First-principles data

ScInN2 (R-3m) by DFT (PBE) => volume 12.3 Å^3/atom
PbSi7C8 (P3m1) by MACE-MPA-0 (machine-learned potential) => volume 11.5 Å^3/atom
OsBC (P63mc) by PET-OMat-S (machine-learned potential) => volume 8.8 Å^3/atom
TaKS3 (R3m), 2 GPa by AM05 => volume 22.1 Å^3/atom
Li8PbO6 (R-3) by PET-OMat-S (machine-learned potential) => volume 9.5 Å^3/atom; vs measured: volume = 9.24 Å³/atom (diffraction)
AgCu2Sn (R-3m), at 4.5 GPa by DFT (PBEsol) => volume 14.9 Å^3/atom
moschelite (HgI) by SevenNet-0+D3(BJ) (machine-learned potential) => volume 35.1 Å^3/atom; vs measured: volume = 35.39 Å³/atom (diffraction)
TaSiC2 (P63mc), +1.5% biaxial strain parallel to (0001) by DFT (PBEsol) => volume 12.4 Å^3/atom
SiSn (Imm2), +1.2% biaxial strain in the (001) plane by DFT (PBEsol) => volume 27.1 Å^3/atom
NaAg3Li4S4 (P-43m) by DFT-LDA => volume 17.2 Å^3/atom
Cu2InGaO4 (P-3m1) by DFT-LDA => volume 12.1 Å^3/atom
Al5Ni2CoPt2 (C2/m), uniaxially strained by -1.6% along [010] by PET-OMat-S (machine-learned potential) => volume 13.1 Å^3/atom
NiAs-type MoN (P63/mmc), uniaxially strained by +2% along [1-100] by DFT-LDA => volume 9.8 Å^3/atom; vs measured: unstrained MoN (P63mc): volume = 10.01 Å³/atom (diffraction)
TiSn2Ba3O9 (P4/mmm) by rigid-ion Morse (force field) => volume 13.6 Å^3/atom
Ge2SiN4 (R3m) by DFT (PBE) => volume 9.6 Å^3/atom
B2AsSb (R3m) by SevenNet-l3i5 (machine-learned potential) => volume 15.9 Å^3/atom